## hexagonal YNiAl [P$\bar{6}$2m, No. 189]
PET-OMATPES (a learned potential that was trained on r²SCAN), at its own relaxed structure and not DFT's results
average volume per atom: 18 Å³ per atom

## hexagonal cesium manganese bromide [P6$_3$/mmc, No. 194]
r²SCANh results
average volume per atom: 33 Å³ per atom
lab value: volume 32.76 Å³/atom (diffraction)

## MnP-type NiSi [Pnma]
r²SCAN+D3 results
average volume per atom: 12 Å³ per atom
lab value: volume 12.09 Å³/atom (diffraction)

## rock-salt europium telluride
PBE+D3 results
average volume per atom: 33 Å³ per atom
lab value: volume 35.68 Å³/atom (diffraction)

## orthorhombic BaI2 [Pnma]
vdW-DF3-opt2 results
average volume per atom: 41 Å³ per atom
lab value: volume 42.18 Å³/atom (diffraction)

## α-Na2B4O7 [P-1]
MS2 results
average volume per atom: 11 Å³ per atom
lab value: volume 11.34 Å³/atom (298 K, diffraction)

## BaFe12O19 [P63/mmc]
r²SCAN0 results
average volume per atom: 11 Å³ per atom
lab value: volume 10.75 Å³/atom (diffraction)

## spinel iron chromium sulfide
BEEF-vdW results
average volume per atom: 18 Å³ per atom
lab value: volume 17.83 Å³/atom (diffraction)